Calculated properties

compound, space group, case, functional, remark, result, measured
Al3In2N8Sc3, Cm, "ordering with Cm symmetry, 67% of pairs unlike", revPBE, doubtful: it includes the strain energy of another functional's geometry, formation energy -0.76 eV per atom, -
HfO9Sr3Zr2, Cmmm, -, SevenNet-0 (machine-learned potential), -, lowest optical phonon at the zone centre (negative if imaginary) -111.2 cm⁻¹, -
cubic perovskite BaBiO3, -, -, DFT-PBEsol, -, formation energy -1.86 eV per atom, -
Sn3SSe5, P3m1, -, rev-vdW-DF2, -, volume 25.7 Å³ per atom, -
C5W4Zr, P-6m2, -, DFT-PBEsol, -, density 13.67 g/cm³; mean distance to the nearest neighbour 2.192 Å; lattice constant a 2.946 Å; lattice constant c 14.32 Å; mean distance from the Zr site to its 6 nearest neighbours 2.345 Å, -
CuGaO2, R3m, under biaxial strain of -1.5% in the (0001) plane, DFT-PBEsol, -, volume 11.7 Å³ per atom, unstrained CuGaO2 (R-3m): volume 11.32 Å³/atom (diffraction)
GeNi2Pd2Si3, Pm, under biaxial strain of +0.5% in the (001) plane, BLYP, -, density of states within about 0.2 eV of the Fermi level 0.315 states/eV per atom, -
O2Si, C2, uniaxially strained by -2% along [010], BKS (force field), -, "energy relative to the unstrained cell 1.540 meV/atom; uniaxial stress, positive in tension -1.355 GPa", -
Zn5HgSTe5, Cm, -, DFT-PBEsol, -, mean electron effective mass 0.08 electron masses, -
Li2NbSe6Ta, R3, -, DFT-PBE, -, hole mass (harmonic mean over directions) 0.488 m_e, -
N2TiZr, Cmmm, under biaxial strain of -0.5% in the (010) plane, PET-MAD-S 1.6 (machine-learned potential), -, volume 10.8 Å³ per atom, -
Ni3Pd, P-6m2, -, MACE-MPA-0 (machine-learned potential), -, formation energy 0.09 eV per atom, -